At the r²SCAN+D4 level, YBiCl6 [P-3] shows a density of 4.32 g cm⁻³ and an E_compound − E_competing phases of 9 meV/atom.
At the r²SCAN level, BaLa2CoS5 [I4/mcm] shows a calculated smallest valence-to-conduction band separation at the same k-point of 1.38 eV.
At the HSE level, K4AgI3 [Pm-3m] shows a calculated bandgap of 2.91 eV.
According to a learned potential, harmonic, on a structure that the potential relaxed and DFT didn't, KPdNO5 [P3] has a MLIP-predicted lowest ω_opt(Γ) (< 0 if imaginary) of -20 cm^-1, a highest zone-centre mode wavenumber from an ML force field neglecting LO/TO splitting of 1425 cm^-1, a MLIP-predicted frequency of the softest cell-doubling mode (negative for an unstable mode) of -20 cm^-1, an imaginary soft-mode frequency from an ML potential (most negative value, 0 if none) of -20 cm^-1 and a phonon ω_max (MLIP) of 1480 cm^-1.
At the r²SCAN+DMFT on the frontier bands at 600 K level, monoclinic CrSrTeO6 [C2, #5] (bands: r2scan, kelvin: 600) shows a single-axis instantaneous local moment (frontier-band DMFT) of 2 μB.
At the GGA-PBE level, Li3MnF5 [Cmc21] shows a maximum magnetic moment on an individual atom of 4.07 μB, a saturation magnetic polarisation J_s of 0.00 T and a magnetic energy difference ΔE = E_other − E_FM (lowest-energy other order) of -33 meV per magnetic atom.
According to PBEsol+DMFT at 600 K, tetragonal MnBeCl4 [I-4, #82] (double counting: following, kelvin: 600) has a site-averaged persistent magnetic moment μ_Mn in DMFT of 4.9 μB.
At the DD-r²SCANH with spin-orbit coupling level, trigonal HfGaS3 [P3m1, #156] shows a DD-r²SCANH E_g(min. direct) − E_g(fundamental) of 0.94 eV.
According to GGA-PBE, hexagonal lithium arsenide [P63/mmc, #194] has a calculated bandgap of 0.65 eV.
At the GGA-PBE level, LiMgGe [P-62m] shows a density of 3.24 g cm⁻³, an E_compound − E_competing phases of 8 meV/atom, a cohesion energy of 2.58 eV atom⁻¹ and a total density of states (TDOS) at E_F of 0.28 per eV per atom.
At the GGA-PBE level, cubic NaCs3Te [Pm-3m, #221] shows a volume per atom of 82.4 A^3/atom.
According to r²SCAN+U, rhombohedral MoVFeO7 [R-3, #148] has a density of 2.99 g cm⁻³ and an E_compound − E_competing phases of 22 meV/atom.
At the derived from the filling of voids (a learned potential's choice of filling) level, SrMnTeO6 [P312] (element: Li) shows a theoretical specific capacity for lithium insertion of 72 mAh/g.
At the GGA-PBE level, hexagonal ZnBe3Fe2 [P63/mmc, #194] shows a density of 5.80 g cm⁻³, an E_compound − E_competing phases of 107 meV/atom, a cohesion energy of 3.80 eV atom⁻¹ and a total density of states (TDOS) at E_F of 0.36 per eV per atom.
According to r²SCAN, rhombohedral InSiS3 [R-3, #148] (without spin polarization) has a volume per atom of 22.8 A^3/atom.
At the r²SCAN level, colquiriite-type CoCaLiF6 (element: Li) shows an average Li binding energy of 5.74 eV atom⁻¹, a mean deinsertion voltage from the starting composition to the Li-free host of 5.74 V, a volume change upon lithium uptake relative to the lithium-free structure of -0.7 %, an energy above competing phases after complete Li removal of 6 meV/atom and a theoretical gravimetric energy density (Li-ion cathode) of 699 Wh/kg.
At the optB86b-vdW level, monoclinic SnP6S [Cm, #8] shows an E_form of -0.04 eV atom⁻¹.
According to HSE, trigonal potassium fluorosilicate [P-3m1, #164] has a calculated bandgap of 10.01 eV. In experiments on K2SiF6 (Fm-3m), the optical gap is 9.6 eV (powder, 7.3 K, exciton peak in synchrotron VUV luminescence excitation spectrum).
At the r²SCAN level, rhombohedral CaAl2O6Te [R3, #146] shows a density of 4.97 g cm⁻³, an E_compound − E_competing phases of 108 meV/atom and a cohesion energy of 5.46 eV atom⁻¹.
According to GW (G0W0@r²SCAN), hexagonal calcium sulphate [P6222, #180] has a calculated bandgap of 9.39 eV.
At the r²SCAN level, monoclinic Ta2NiSe7 [C2/m, #12] shows an E_form of -0.69 eV atom⁻¹.
At the r²SCAN level, tetragonal La2SbO2 [I4/mmm, #139] shows a bulk modulus B of 67 GPa.
According to r²SCAN+U, hexagonal cobalt monoxide [P63/mmc, #194] has a saturation magnetic polarisation J_s of 0.00 T and a magnetic energy difference ΔE = E_other − E_FM (lowest-energy other order) of -54 meV per magnetic atom.
According to r²SCAN+U, orthorhombic VMnLi2O4 [Imma, #74] has a maximum magnetic moment on an individual atom of 4.03 μB, a saturation magnetic polarisation J_s of 0.00 T and a magnetic energy difference ΔE = E_other − E_FM (lowest-energy other order) of -3 meV per magnetic atom.
According to r²SCAN+rVV10, triclinic (C4H4N2)(C2Br4) [P-1, #2] has a volume per atom of 15.9 A^3/atom.
According to r²SCAN+U, orthorhombic FeLi2GeO4 [I212121, #24] has an E_form of -2.01 eV atom⁻¹.
At the r²SCAN level, hexagonal Al3CuPt2Y3 [P-62m, #189] (without spin polarization) shows a density of 7.63 g cm⁻³, a cohesion energy of 5.23 eV atom⁻¹ and a total density of states (TDOS) at E_F of 0.51 per eV per atom.
According to r²SCAN, hexagonal PdBaH3 [P63/mmc, #194] has a volume per atom of 14.4 A^3/atom.
According to r²SCAN, monoclinic RhRbF4 [C2/c, #15] has a net magnetic moment μ of 0.00 Bohr magnetons per atom.
At the r²SCAN+rVV10 level, rhombohedral Cs3Sb7 [R3m, #160] shows a density of 4.23 g cm⁻³, an E_compound − E_competing phases of 108 meV/atom and a cohesion energy of 2.49 eV atom⁻¹.
According to r²SCAN, Fe6NiAs [I4/mmm] has a volume per atom of 12.1 A^3/atom.
At the r²SCAN level, C14 Laves phase Fe2Ti shows a maximum magnetic moment on an individual atom of 2.56 μB, a saturation magnetic polarisation J_s of 1.00 T and an unsigned degree of spin polarisation at E_F of 11 %. In experiments on Fe2Ti (P63/mmc), the ordered moment is 1.4 μB (for Fe, the largest, on the 6h site, at 4 K).